Simulation summary

Calculations on antiperovskite Fe₃RhN with r2SCAN+rVV10 yield a net magnetic moment μ of 1.92 μ_B/atom. Experiment gives Fe3RhN (Pm-3m) a saturation moment per atom of 1.66 μB (powder, saturation magnetisation). With r2SCAN+U, we obtain for iron fluoride (Fe₄F₁₃) in P4̄m2, tetragonal a net magnetic moment μ of 0.00 μ_B/atom. With r2SCAN+U, we obtain for calcium manganese fluoride (Ca₇Mn₃F₂₀) in P2/m, monoclinic a net magnetic moment μ of 0.00 μ_B/atom. Calculations on TlYbF3 in Pm-3m with r2SCAN+rVV10 (remark: the magnetic order is undecided) yield a net magnetic moment μ of 0.06 μ_B/atom. With PBE, we obtain for zirconium tantalum boride (ZrTa₅B₄) in Amm2, orthorhombic a net magnetic moment μ of 0.00 μ_B/atom. Calculations on Cs2Pd3Se5 in Cm with HSEsol yield a net magnetic moment μ of 0.00 μ_B/atom. Calculations on Cu3Sn in P63/mmc with r²SCAN yield a net magnetic moment μ of 0.00 μ_B/atom. Calculations on Na₂CrO₂F in P6₃mc, hexagonal with PBE yield a net magnetic moment μ of 0.00 μ_B/atom. With r2SCAN+rVV10, we obtain for LaNdSiS in I-4m2 (remark: 4f moments left out) a net magnetic moment μ of 0.00 μ_B/atom. With r2SCAN+rVV10, we obtain for lead mercury bromide (Pb₃HgBr₆) in P2₁/m, monoclinic a net magnetic moment μ of 0.00 μ_B/atom. With PBE, we obtain for KNbF6 in P42/mcm a net magnetic moment μ of 0.00 μ_B/atom. With r2SCAN+rVV10, we obtain for beryllium gallium rhenium oxide (BeGaReO₆) in P1, triclinic a net magnetic moment μ of 0.00 μ_B/atom. Calculations on niobium vanadium carbide (Nb₂V₂C₃) in R3̄m, rhombohedral with r²SCAN yield a net magnetic moment μ of 0.00 μ_B/atom. Calculations on sodium iron fluoride (NaFe₂F₇) in C2/c, monoclinic with r2SCAN+U yield a net magnetic moment μ of 0.00 μ_B/atom. Calculations on SrGa2P2 in P63/mmc with r²SCAN yield a net magnetic moment μ of 0.00 μ_B/atom. With r²SCAN, we obtain for BiOF in P6̄2m, hexagonal a net magnetic moment μ of 0.00 μ_B/atom.